compound  space group  system  functional  remark  result  measured
Pb₂CdSe₂Te  P-3m1, No. 164  -  r2SCAN  -  lattice constant a 4.335 Å; lattice constant c 10.64 Å  -
ordered CoGa₀.₇₅Al₀.₂₅  P4/mmm, No. 123  -  PBEsol  -  lattice constant a 2.838 Å; lattice constant c 11.32 Å; density 8.593 g/cm³; mean distance to the nearest neighbour 2.453 Å; shortest distance between two atoms 2.448 Å  -
Cu₂C₂N₂SeS  Pm, No. 6  -  HSE06  -  lattice constant a 5.996 Å; lattice constant b 3.997 Å; lattice constant c 6.934 Å; density 3.140 g/cm³; mean distance to the nearest neighbour 1.496 Å; mean distance from Se to its nearest neighbour 1.818 Å  -
ScPt4Al3  R-3m  -  r2SCAN  -  lattice constant a 4.279 Å; lattice constant c 23.68 Å; density 12.02 g/cm³; mean distance to the nearest neighbour 2.561 Å; shortest distance between two atoms 2.453 Å  -
SrP  P-62m  Si substituting for P (site 1 of 2), 1 in 18  r2SCAN  -  lattice constant a 8.090 Å; lattice constant c 6.076 Å; mean distance from the doped site to its nearest neighbour 2.253 Å; change in volume per atom 0.749 %  -
Sr₂Pt₄PdGa₃  P-4m2, No. 115  substitutional zinc impurity at the gallium site (8-fold site), 1 in 12  r2SCAN  -  lattice constant a 4.204 Å; lattice constant c 11.03 Å; mean distance from the doped site to its 8 nearest neighbours 2.795 Å; change in volume per atom -0.111 %  -
ZrSn₃SSe₇  P1, No. 1  -  r2SCAN+D3(BJ)  -  lattice constant a 3.800 Å; lattice constant b 6.605 Å; lattice constant c 12.92 Å  -
Zr₂AuGe₂  P4/mbm, No. 127  substitutional titanium impurity at the zirconium site, 1 in 12  r2SCAN  -  lattice constant a 6.852 Å; lattice constant c 3.886 Å; mean distance from the doped site to its 6 nearest neighbours 2.761 Å; change in volume per atom -0.899 %  -
Mg4Ag3Ga  P4/mmm  -  r2SCAN  doubtful: the k-mesh, or the interpolation on it, may be too coarse  lattice constant a 3.242 Å; lattice constant c 13.86 Å  -
FePt₃  P4/mmm, No. 123  substitutional tungsten impurity at the platinum site (site 2 of 2), 1 in 24  PBEsol  -  lattice constant a 3.858 Å; lattice constant c 3.843 Å; mean distance from the doped site to its 12 nearest neighbours 2.697 Å; change in volume per atom -0.130 %  -
Zn6S3SeTe2  P1  As substituting for S (site 1 of 3), 1 in 6  r2SCAN  -  lattice constant a 3.941 Å; lattice constant b 7.057 Å; lattice constant c 10.79 Å; mean distance from the doped site to its 4 nearest neighbours 2.386 Å; change in volume per atom 0.681 %  -
In₂GaAlAs₄  R3m, No. 160  -  r2SCAN  -  lattice constant a 4.163 Å; lattice constant c 40.93 Å  -
Ba₂AuZn₃  Fmmm, No. 69  substitutional gallium impurity at the gold site, 1 in 4  r2SCAN  -  lattice constant a 9.207 Å; lattice constant b 9.199 Å; lattice constant c 15.91 Å; mean distance from the doped site to its 3 nearest neighbours 2.590 Å; change in volume per atom -0.095 %  -
Sr2Au4ZnSi3  C222  Sn substituting for Si (5-fold site), 1 in 9  r2SCAN  -  lattice constant a 6.277 Å; lattice constant b 6.353 Å; lattice constant c 10.31 Å; mean distance from the doped site to its 5 nearest neighbours 2.806 Å; change in volume per atom 2.289 %  -
In₂Ga₂AlN₅  Cm, No. 8  -  r2SCAN  -  lattice constant a 10.91 Å; lattice constant b 3.288 Å; lattice constant c 8.115 Å; β of the conventional cell 119.2 °  -
MnIr₈  I4/mmm, No. 139  substitutional iron impurity at the iridium site (next to 10 Ir and 2 Mn), 1 in 24  PBEsol  -  lattice constant a 8.039 Å; lattice constant c 3.796 Å; mean distance from the doped site to its 12 nearest neighbours 2.660 Å; change in volume per atom -0.843 %  -
Cs₂K₂ZnSb₂  R-3m, No. 166  substitutional arsenic impurity at the antimony site, 1 in 8  r2SCAN  -  lattice constant a 6.324 Å; lattice constant c 28.34 Å; mean distance from the doped site to its nearest neighbour 2.287 Å; change in volume per atom -1.672 %  -
ordered Sn₀.₁₂₅Ge₀.₂₅Si₀.₆₂₅  P-42m, No. 111  -  r2SCAN  -  lattice constant a 5.637 Å; lattice constant c 5.630 Å  -
FePt₂  P6₃/mmc, No. 194  -  r2SCAN  -  lattice constant a 4.352 Å; lattice constant c 5.349 Å; density 16.88 g/cm³; mean distance to the nearest neighbour 2.567 Å; shortest distance between two atoms 2.513 Å  -
InSiTe₃  P-31m, No. 162  substitutional beryllium impurity at the silicon site, 1 in 6  r2SCAN+D3(BJ)  -  lattice constant a 7.052 Å; lattice constant c 7.084 Å; mean distance from the doped site to its 4 nearest neighbours 2.348 Å; change in volume per atom -2.477 %  -
tantalum (Ta)  Im-3m, No. 229  -  r2SCAN  -  lattice constant a 3.307 Å  a = 3.298 Å (cI2)
MoN  P63/mmc  Zr substituting for Mo (site 1 of 2), 1 in 36  r2SCAN  -  lattice constant a 2.851 Å; lattice constant c 11.41 Å; mean distance from the doped site to its 6 nearest neighbours 2.255 Å; change in volume per atom 0.548 %  -
ordered CdS₀.₆Se₀.₄  Imm2, No. 44  -  HSE06  -  lattice constant a 4.233 Å; lattice constant b 21.20 Å; lattice constant c 5.980 Å  -
Sc₃Zn₄Si₂  P31m, No. 157  substitutional indium impurity at the silicon site, 1 in 6  r2SCAN  -  lattice constant a 6.521 Å; lattice constant c 4.114 Å; mean distance from the doped site to its 9 nearest neighbours 2.805 Å; change in volume per atom 2.569 %  -
Sc₃Ni₂In₄  P-6, No. 174  substitutional lead impurity at the indium site (11-fold site), 1 in 12  r2SCAN  -  lattice constant a 7.533 Å; lattice constant c 3.546 Å; mean distance from the doped site to its 11 nearest neighbours 3.163 Å; change in volume per atom 0.933 %  -
NbRhNi  Amm2, No. 38  -  r2SCAN  -  lattice constant a 3.894 Å; lattice constant b 3.589 Å; lattice constant c 12.05 Å  -
Fe₈Al  I4/mmm, No. 139  -  r2SCAN  -  lattice constant a 8.541 Å; lattice constant c 2.931 Å  -
cation-ordered wurtzite Zn₃WN₄  -  -  r2SCAN  -  lattice constant a 6.514 Å; lattice constant b 5.635 Å; lattice constant c 5.308 Å  a = 6.56, b = 5.681, c = 5.324 Å (synchrotron powder XRD, on the paper's own axes)
KBiSTe  R3m, No. 160  substitutional iodine impurity at the tellurium site, 1 in 7  r2SCAN  -  lattice constant a 4.416 Å; lattice constant c 23.23 Å; mean distance from the doped site to its 3 nearest neighbours 3.458 Å; change in volume per atom 2.234 %  -
RbK₂H₂F  I4/mmm, No. 139  -  HSE06  -  lattice constant a 4.015 Å; lattice constant c 16.99 Å; density 2.240 g/cm³; mean distance to the nearest neighbour 2.811 Å; shortest distance between two atoms 2.800 Å  -
3R-indium monoselenide  -  substitutional niobium impurity at the indium site (site 2 of 2), 1 in 14  r2SCAN+D3(BJ)  -  lattice constant a 4.025 Å; lattice constant c 25.09 Å; mean distance from the doped site to its 4 nearest neighbours 2.613 Å; change in volume per atom -0.737 %  -
Fe₂TlS₂  I4/mmm, No. 139  -  r2SCAN  -  lattice constant a 3.652 Å; lattice constant c 13.06 Å  a = 3.755, c = 13.35 Å (X-ray diffraction)